When Mg4Se3Te (space group P3m1) is calculated with DFT (r2SCAN), the computed min. direct gap is 2.298 eV.

When Sn2ZnO5 (space group Cmcm) is calculated with DFT-PBE, the computed min. direct gap is 1.014 eV.

When an isolated sheet of CdGeI6 is calculated with DFT (r2SCAN), the computed min. direct gap is 0.688 eV.

When CuAu-I Ga0.5Al0.5As ((001) in-plane biaxial strain of -1.5%) is calculated with DFT (LDA), the computed min. direct gap is 1.119 eV.

We ran HSEsol on ScLaBr4Cl2 (space group Pm) (ε_[001] = +1.5%, uniaxial) and found that its computed min. direct gap is 3.592 eV.

We ran DFT-PBEsol on AlInPAs (space group Pmm2) and found that its computed min. direct gap is 0.795 eV.

When Na2H2OS (space group Pm) is calculated with DFT-PBE, the computed min. direct gap is 2.958 eV.

We ran HSE06@PBE on AuLi3H4O4 (space group Cm) and found that its computed min. direct gap is 3.649 eV.

When wurtzite GaAs (space group P63mc) (+1% biaxial strain in the (10-10) plane) is calculated with GW (G0W0@PBE), the computed min. direct gap is 1.107 eV. In the lab, unstrained GaAs (F-43m) shows a band gap of 1.42 eV (300 K, bulk).

We ran DFT-PBE on an isolated sheet of GaTe (gallium telluride) (at the lattice parameters of GaSe) and found that its computed min. direct gap is 2.187 eV.

When Sc3BePS4 (space group P-43m) is calculated with GW (G0W0@PBE), the computed min. direct gap is 2.291 eV.

When CdZnSeTe (space group P3m1) (+1% biaxial strain in the (0001) plane) is calculated with DFT (r2SCAN), the computed min. direct gap is 0.412 eV.

We ran DFT-PBEsol on Sn3HfS8 (space group R-3m) and found that its computed min. direct gap is 0.710 eV.

When cubic perovskite lead zirconate is calculated with hybrid DFT (HSE06), the computed min. direct gap is 3.476 eV.

When ZnBe2H6 (space group C222) is calculated with mBJ, the computed min. direct gap is 7.100 eV.

We ran DFT-PBEsol on ordered In0.75Al0.25P (space group Cm) and found that its computed min. direct gap is 1.129 eV. As measured, In0.75Al0.25P (alloy, P63mc) has a band gap of 2.05 eV (nanostructure, 300 K, cathodoluminescence).

When an isolated sheet of PtZrSn2S4Se4 is calculated with PBE0@PBE, the computed min. direct gap is 1.912 eV.

When RbO4I (space group F-43m) is calculated with DFT-PBEsol, the computed min. direct gap is 2.542 eV.

We ran hybrid DFT (HSE06) on Al2LuScS6 (space group P2_1/c) and found that its computed min. direct gap is 2.200 eV.

When HfMg2GeO6 (space group R3) (external pressure of 4 GPa) is calculated with DFT (LDA), the computed min. direct gap is 4.497 eV.

We ran HSE06@PBE on SnZrPb2O6 (space group R3m) (ε_[0001] = -1.5%, uniaxial) and found that its computed min. direct gap is 4.495 eV.

When cubic perovskite yttrium orthoaluminate (space group Pm-3m) is calculated with DFT-PBE, the computed min. direct gap is 3.445 eV.

We ran DFT (r2SCAN) on ordered AlSe0.5S0.5 (space group P-6m2) (at the lattice parameters of Ga2SeS) and found that its computed min. direct gap is 2.658 eV.

When BaSrTi2O6 (BST50) (space group P4mm) is calculated with DFT-PBE, the computed min. direct gap is 2.293 eV. Measurements on BaSrTi2O6 (alloy, Pm-3m) find a smallest direct gap of 3.96 eV (film, optical transmittance).